* Cs₂PtCl₆ (Fm-3m), +1.5% [001] uniaxial strain, lateral dimensions fixed: GGA-PBE (remark: without LO-TO splitting) top optical phonon 316 cm-1; vs observed: unstrained Cs2PtCl6 (Fm-3m): highest zone-centre phonon = 338.9 cm⁻¹ (low-temperature Raman)
* cubic BAs, -1.6% (001) biaxial strain: GFN1-xTB (tight binding) (remark: without LO-TO splitting) top optical phonon 724 cm-1; vs observed: unstrained BAs (zinc blende, F-43m): highest zone-centre phonon = 698 cm⁻¹ (single crystal, 294 K, Raman spectroscopy)
* NaCl-type SnS: LDA (remark: without LO-TO splitting) top optical phonon 63 cm-1
* Cs₂SrV₄O₁₂ (P4/mmm): GGA-PBEsol (remark: without LO-TO splitting) top optical phonon 989 cm-1
* AgCuAl2 (P-6m2): LDA (remark: without LO-TO splitting) top optical phonon 302 cm-1
* KCd₄P₃ (R-3m): r²SCAN (remark: without LO-TO splitting) top optical phonon 270 cm-1
* MnFe₂Ni₃ (C2/m): PET-OMat-S (machine-learned potential) (remark: without LO-TO splitting) top optical phonon 275 cm-1
* SnO₂ (C222₁): PET-OMat-S (machine-learned potential) (remark: without LO-TO splitting) top optical phonon 881 cm-1; vs observed: SnO2 (rutile, P42/mnm): highest zone-centre phonon = 782 cm⁻¹ (single crystal, B2g, Raman active)
* CrMoO6 (P4212): MACE-MPA-0 (machine-learned potential) (remark: without LO-TO splitting) top optical phonon 1059 cm-1
* SrPbO₂ (Pma2): MACE-MPA-0 (machine-learned potential) (remark: without LO-TO splitting) top optical phonon 310 cm-1
* anti-NiAs-type NbN: rVV10 (remark: without LO-TO splitting) top optical phonon 627 cm-1
* ordered GaSe₀.₅S₀.₅, two-dimensional structure, biaxial in-plane strain ε = +4%: GGA-PBE (remark: without LO-TO splitting) top optical phonon 305 cm-1
* CsCl-type MgPd (Pm-3m): r²SCAN (remark: without LO-TO splitting) top optical phonon 243 cm-1
* ordered ZnSe₀.₅Te₀.₅ (P3m1), shear strain of +3% between the [11-20] and [1-100] directions: Stillinger-Weber (force field) (remark: without LO-TO splitting) top optical phonon 315 cm-1
* YScGa₆N₈ (C2/m): SevenNet-0 (machine-learned potential) (remark: without LO-TO splitting) top optical phonon 671 cm-1
* SnSiGe2 (P-4m2): r²SCAN (remark: without LO-TO splitting) top optical phonon 386 cm-1